Computed values

Q: What does MACE-MPA-0 (machine-learned potential) give for BaCaYPO₆ (#216)?
A: The lowest optical phonon at the zone centre (negative if imaginary) is -39.91 cm⁻¹.

Q: What does DFT (r2SCAN) give for Sn₂GeSi₇ (#44)?
A: The longest distance from Si to its first shell of neighbours is 2.557 Å.

Task: estimate the DFT (PBEsol) result for Cd₂CuO₃ (#71).
Answer: lattice constant a 3.160 Å, lattice constant b 3.761 Å, lattice constant c 12.13 Å, density 7.748 g/cm³, mean distance to the nearest neighbour 2.033 Å and shortest distance from Cu to its first shell of neighbours 1.880 Å

Task: estimate the GFN1-xTB (tight binding) result for Ag3Cl2Br (I4/mmm).
Answer: theoretical band gap 1.41 eV

Q: What does DFT (PBE) give for GaAlAsSb (#160)?
A: The lowest optical phonon at the zone centre (negative if imaginary) is 55.78 cm⁻¹.

Task: estimate the DFT (PBE) result for W₂S₃Te (#156) (remark: doubtful: it includes the strain energy of another functional's geometry).
Answer: formation energy -0.58 eV/atom

Q: What does MACE-MPA-0 (machine-learned potential) give for TaTi₂Co₆ (#21) (remark: without LO-TO splitting)?
A: The highest zone-center phonon frequency is 242 cm-1.

Q: What does GFN1-xTB (tight binding) give for WZ InP?
A: The volume is 26.7 Å³/atom.
Measurements on InP (F-43m) find a volume of 25.03 Å³/atom (diffraction).

Task: estimate the DFT (PBE) result for GeMo₃C₃Sn (#156) (at 10 GPa).
Answer: density of states within about 0.2 eV of the Fermi level 0.535 states/eV per atom

Task: estimate the MACE-MPA-0 (machine-learned potential) result for CrMoN₂ (#166) (remark: not the ground state; doubtful: it relaxed to a cell whose proportions differ from the given one's by over 8%).
Answer: formation energy -0.29 eV/atom

Q: What does DFT (PBE) give for MgScGaO4 (R3m) (+4.5% uniaxial strain along [0001], other dimensions held) (remark: doubtful)?
A: The hole mass (harmonic mean over directions) is 2.683 m_e.

Task: estimate the SevenNet-0 (machine-learned potential) result for In₂YAlN₄ (#156).
Answer: elastic constant C44 32.52 GPa

Task: estimate the DFT (PBEsol) result for rutile GeO₂ (#136) (+2.4% biaxial strain in the (001) plane, other dimensions held).
Answer: theoretical band gap 1.13 eV
In experiments on unstrained GeO2 (rutile, P42/mnm), the band gap is 4.68 eV (10 K, optical absorption).

Task: estimate the WC result for CoPdPAs (#25).
Answer: density of states within about 0.2 eV of the Fermi level 0.560 states/eV per atom

Q: What does rev-vdW-DF2 give for Sc2Ge2Se5 (P-3m1)?
A: The volume is 23.5 Å³/atom.

Task: estimate the PET-MAD-S 1.6 (machine-learned potential) result for BaSb2 (P6/mmm).
Answer: volume 36.7 Å³/atom
When BaSb2 (P21/m) is measured, the volume is 34.73 Å³/atom (293 K, diffraction).